Calculated properties

We ran revPBE on orthorhombic ordered Ge<sub>0.25</sub>Si<sub>0.75</sub>(010) surface (Imm2) (H-capped slab of thickness 19.2 Å) and found that its surface energy referenced to the bulk and molecular H<sub>2</sub> is 0.215 J m⁻².

When rhombohedral ordered Cd<sub>0.5</sub>Zn<sub>0.5</sub>Se<sub>0.5</sub>S<sub>0.5</sub> (R3m) is calculated with GGA-PBEsol, the V/N is 23.4 Å3/atom.

When an atomically thin sheet of monoclinic ordered W<sub>0.5</sub>Mo<sub>0.5</sub>Se<sub>2</sub> (C2/m) (2-layer) is calculated with LDA, the ionization potential is 5.43 eV.

We ran GGA-PBE on rhombohedral MoZr<sub>4</sub>C<sub>5</sub> (R-3m) and found that its cell parameter a is 3.278 Å and its length of lattice vector c is 40.12 Å.

When tetragonal ZnTl<sub>2</sub>GeSe<sub>4</sub> (I-42m) is calculated with PET-OMAD-S (machine-learned potential), the G<sub>VRH</sub> is 14.35 GPa, the VRH Young's modulus is 37.30 GPa, the elastic tensor component C<sub>11</sub> is 47.30 GPa, the elastic tensor component C<sub>12</sub> is 18.74 GPa, the elastic tensor component C<sub>13</sub> is 18.25 GPa and the elastic tensor component C<sub>33</sub> is 82.56 GPa.

We ran LDA on the (010) surface of InGaAl2N4 (Cm) (6.5 Å film) (remark: doubtful: it includes the strain energy of another functional's geometry) and found that its surface energy is 1.94 J m⁻².

We ran r²SCAN on a fluorine-for-oxygen substitution (site 3 of 3) in orthorhombic ordered Ba<sub>0.5</sub>Sr<sub>0.5</sub>ZrO<sub>3</sub> (Imm2) (dopant: F, 8.33%) and found that its cell parameter a is 5.912 Å, its lattice parameter b is 8.359 Å, its length of lattice vector c is 5.898 Å, its mean dopant–neighbour distance over the 2 closest atoms is 2.217 Å and its ΔV<sub>atom</sub>/V<sub>atom</sub> is 1.008 %.

When a phosphorus-for-carbon substitution in orthorhombic LiC (Immm) (1 in every 16 substituted) is calculated with GGA-PBE, the net spin magnetization integrated over the cell is 1 μB and the largest atomic spin magnetic moment is 0.124 μB.

We ran PBE+D4 on the neutral aluminum vacancy (site 3 of 4) in triclinic Al<sub>2</sub>Ga<sub>3</sub>InP<sub>2</sub>As<sub>4</sub> (P1) (cell size N<sub>atoms</sub> = 24) (remark: doubtful) and found that its net spin magnetization integrated over the cell is 0.481 μB and its largest atomic spin magnetic moment is 0.068 μB.

We ran PBE+D3(BJ) on monoclinic ordered In<sub>0.2</sub>Al<sub>0.8</sub>P<sub>0.6</sub>As<sub>0.4</sub>(010) surface (Cm) (6.0 Å thick film) and found that its calculated bandgap is 0.50 eV.

We ran GGA-PBE on a bromine-for-tellurium substitution in rhombohedral ordered Sn<sub>0.5</sub>Ge<sub>0.5</sub>Se<sub>0.5</sub>Te<sub>0.5</sub> (R3m) (1 in every 7 substituted) (remark: doubtful) and found that its energy of substitution is -0.17 eV.

We ran GGA-PBE on tetragonal Fe<sub>2</sub>KAs<sub>2</sub>(101) surface (I4/mmm) (3.6 Å thick film) and found that its average DOS within approximately ±0.2 eV of the Fermi level is 0.665 states/eV per atom, its electron spin polarization in an energy window around E<sub>F</sub> is -73.90 % and its largest atomic spin magnetic moment is 2.157 μB.

We ran PET-OMat-S (machine-learned potential) on FeCoNi (P3m1) and found that its G<sub>VRH</sub> is 57.13 GPa, its VRH Young's modulus is 154.0 GPa, its elastic tensor component C<sub>11</sub> is 289.4 GPa, its elastic tensor component C<sub>12</sub> is 139.8 GPa, its elastic tensor component C<sub>13</sub> is 85.13 GPa and its elastic tensor component C<sub>33</sub> is 318.1 GPa. Experimentally, FeCoNi (alloy, Fm-3m) has a shear modulus of 65 GPa (isotropic average from single-crystal sound velocities) and a Young's modulus of 174 GPa (isotropic average from single-crystal sound velocities).

We ran GGA-PBEsol on rhombohedral NiCo<sub>3</sub>Fe<sub>2</sub>O<sub>8</sub> (R-3m) (remark: doubtful) and found that its average DOS within approximately ±0.4 eV of the Fermi level is 0.444 states/eV per atom, its electron spin polarization in an energy window around E<sub>F</sub> is -65.88 %, its largest atomic spin magnetic moment is 3.353 μB and its mixing enthalpy with respect to Fd-3m FeNi<sub>2</sub>O<sub>4</sub> and Fd-3m FeCo<sub>2</sub>O<sub>4</sub> is -42.16 meV/atom.

When a silicon-for-boron substitution in a sheet of BN (1 in every 16 substituted) is calculated with GGA-PBEsol, the net spin magnetization integrated over the cell is 1 μB and the largest atomic spin magnetic moment is 0.244 μB.

We ran HSE06 on a (0001)-oriented slab of GaBa<sub>3</sub>N<sub>3</sub> (around 8 Å in thickness, indices relative to the ordered structure's axes, outermost Ga exchanged for Al) and found that its calculated bandgap is 1.41 eV.

We ran GGA-PBEsol on P substituting for Ge (site 4 of 4) in SiGe7 (Cmm2) (under -1% of biaxial strain in the (110) plane, 1 in 28) and found that its energy of substitution is 0.45 eV.

When monoclinic ordered GeS<sub>0.2</sub>Se<sub>0.2</sub>Te<sub>0.6</sub>(010) surface (Cm) (4.1 Å thick film) is calculated with HSE06, the electron affinity (EA) is 3.79 eV.

When the neutral yttrium vacancy in monoclinic TaYO<sub>4</sub> (P2<sub>1</sub>) (cell size N<sub>atoms</sub> = 24) is calculated with HSE06@PBE, the calculated widest gap in the density of states around E<sub>F</sub> is 3.165 eV and the calculated E<sub>gap</sub> (HOMO-LUMO) is 1.572 eV. In the lab, undoped TaYO4 (phase not stated) shows an optical gap of 5.0 eV (luminescence excitation spectrum).

When tetragonal In<sub>2</sub>NiCo (P4/mmm) is calculated with GGA-PBEsol, the average DOS within approximately ±0.2 eV of the Fermi level is 0.507 states/eV per atom, the average v<sub>F</sub> is 5.016 10⁵ m/s, the electron spin polarization in an energy window around E<sub>F</sub> is -2.75 % and the largest atomic spin magnetic moment is 0.717 μB.

We ran PET-MAD-S 1.6 (machine-learned potential) on Ba4Mg2In2Si3Ge (Fmm2) and found that its bulk modulus B is 40 GPa.

When rhombohedral ordered AlP<sub>0.2</sub>As<sub>0.8</sub>(11-20) surface (R3m) (8.0 Å thick film) is calculated with r²SCAN, the electron affinity (EA) is 4.20 eV.

When monoclinic ordered In<sub>0.6</sub>Al<sub>0.4</sub>P<sub>0.2</sub>As<sub>0.8</sub>(010) surface (Cm) (6.3 Å thick film) is calculated with PET-OMat-S (machine-learned potential), the surface energy is 0.59 J m⁻².

When the (100) surface of ZnSiO3 (C2/m) (17.6 Å film) is calculated with LDA, the surface energy is 2.04 J m⁻².

When triclinic Te<sub>7</sub>Se<sub>5</sub> (P1) is calculated with HSE06 (remark: doubtful: it includes the strain energy of another functional's geometry), the ΔH<sub>mix</sub> from the P3121 end members Te and Se is 10.19 meV/atom.

When corundum-type Ga<sub>2</sub>O<sub>3</sub>(0001) surface (9.0 Å thick film) is calculated with revPBE (remark: doubtful: it includes the strain energy of another functional's geometry), the surface energy is 0.79 J m⁻².

When γ-CuTi-type AgTi(100) surface (7.3 Å thick film) is calculated with GGA-PBE, the average DOS within approximately ±0.2 eV of the Fermi level is 0.990 states/eV per atom.

When the (110) surface of GeSiO4 (C2221) (5.1 Å film) is calculated with LDA, the ionization potential is 8.78 eV.

We ran PBE0+D3(BJ)-ATM on a nitrogen-for-oxygen substitution (3-fold site) in rhombohedral RuSc<sub>2</sub>LaO<sub>6</sub> (R3) (1 in every 24 substituted) (remark: doubtful) and found that its calculated widest gap in the density of states around E<sub>F</sub> is 2.925 eV.

We ran rev-vdW-DF2 on a sheet of HfSSe (C2/m) (2 layers) and found that its harmonic mean of the directional hole effective masses is 0.191 mₑ.

We ran r²SCAN on Cl substituting for O (3-fold site) in gamma-HMnO2 (P21/c) (1 in 16) and found that its net spin magnetization integrated over the cell is 1 μB and its largest atomic spin magnetic moment is 3.896 μB.

We ran GGA-PBEsol on a neutral Sn vacancy in HfSn2GeO8 (Immm) (24-atom cell, from the pure elements) and found that its formation energy E<sub>f</sub> is 11.41 eV.